Calculated properties

r²SCAN gives Rb2FBr in P4/mbm ([100] axis strained uniaxially by -1%) a V/N of 30.3 Å³ per atom.

GFN1-xTB (tight binding) predicts that the niobium tungsten molybdenum sulfide NbWMo2S8 in Pmm2 has an average DOS within approximately ±0.4 eV of the Fermi level of 0.320 states/eV per atom, a Hill shear modulus of 24.68 GPa, a polycrystalline Young's modulus (Hill) of 64.35 GPa and a Voigt-Reuss-Hill Poisson ratio ν_VRH of 0.304.

rVV10 gives Ge4S2TeSe in Pm a V/N of 25.0 Å³ per atom.

As measured, CsF (Fm-3m) has a shear modulus of 9.61 GPa (NaCl structure, polycrystal, 298 K, Voigt-Reuss-Hill average of single-crystal constants, from single-crystal elastic constants), a Young's modulus of 25.41 GPa (NaCl structure, polycrystal, 298 K, Voigt-Reuss-Hill average of single-crystal constants, from single-crystal elastic constants), a C11 of 44.06 GPa (NaCl structure, single crystal, 298 K, adiabatic, ultrasonic), a C12 of 13.8 GPa (NaCl structure), a C44 of 7.03 GPa (NaCl structure) and a Poisson's ratio of 0.318 (Voigt-Reuss-Hill average of Haussühl's measured elastic constants). PET-OMat-S+D3(BJ) (machine-learned potential) gives rock-salt CsF in Fm-3m a Hill shear modulus of 10.63 GPa, a polycrystalline Young's modulus (Hill) of 27.68 GPa, a stiffness matrix element C11 of 46.15 GPa, a stiffness matrix element C12 of 11.98 GPa, a stiffness matrix element C44 of 7.66 GPa and a Voigt-Reuss-Hill Poisson ratio ν_VRH of 0.303.